mBJ predicts that wurtzite zinc(II) sulfide (P6₃mc) has a calculated smallest direct gap of 3.844 eV. When ZnS (P63mc) is measured, the band gap is 3.91 eV (2H, 2 K, gap at Gamma).

SCAN gives monoclinic AlBP₂ (C2/m) a near-Fermi-level density of states (DOS, window half-width ≈ 0.2 eV) of 0.239 states/eV per atom.

PBE0 predicts that TiO2 (Fd-3m) (-2.25% biaxial strain in the (110) plane) has a calculated electronic band gap of 5.70 eV. In the lab, unstrained TiO2 (anatase, I41/amd) shows a band gap of 3.2 eV (bulk value).

DFT-PBEsol gives AuAg2CuIn12 (Pmm2) (+1.6% biaxial strain in the (100) plane) a near-Fermi-level density of states (DOS, window half-width ≈ 0.4 eV) of 0.358 states/eV per atom and a ⟨σ∥⟩ (tension positive) of 1.045 GPa.

MACE-MPA-0 (machine-learned potential) predicts that trigonal MnCrAsCl (P3m1) (at 4 GPa) has a V/N of 18.0 Å³/atom.

PBE0+D3(BJ)-ATM predicts that monoclinic ordered Al₀.₅Ga₀.₅VSe₄ (C2) (under biaxial strain of +1.5% in the (001) plane, other dimensions fixed) has a calculated electronic band gap of 1.62 eV.

DFT-PBEsol gives MgCdCo2O4 (Pm) (remark: not the ground state) a V/N of 12.5 Å³/atom.

hybrid DFT (HSE06) predicts that trigonal LuCuPI (P3m1) has a calculated smallest direct gap of 2.538 eV.

DFT-PBEsol gives monoclinic antimony(III) oxyfluoride (P2₁/c) (remark: doubtful: it includes the strain energy of another functional's geometry) a relative energy E_rel (reference: Pnma structure) of 43.44 meV atom⁻¹.

DFT-PBE gives TmV2Fe10 (Immm) a V/N of 12.8 Å³/atom.

MACE-MPA-0 (machine-learned potential) gives NbWMoSi6 (Fmm2) an E_f of -0.46 eV/atom.

DFT-PBE gives ZrGeO4 (P-4m2) (at 12 GPa) (remark: doubtful) an orientationally averaged effective hole mass (harmonic average) of 2.080 m_0.

PET-OMat-S (machine-learned potential) predicts that LuLaIr6B4 (P6/mmm) (-1.5% uniaxial strain along [0001]) has a strain energy of 1.355 meV atom⁻¹ and an applied uniaxial stress (σ > 0 for tension) of -2.233 GPa.

PBE+D3 gives Ba3Sr (P63/mmc) a calculated electronic band gap of 0.00 eV.

TPSS gives M-type yttrium tantalate a calculated electronic band gap of 4.21 eV. In the lab, YTaO4 (C2/c) shows a band gap of 5.0 eV (transmittance).

GLLB-SC predicts that HfZrO4 (Pmmn) (+2% biaxial strain in the (001) plane) (remark: doubtful) has an orientationally averaged effective hole mass (harmonic average) of 1.705 m_0.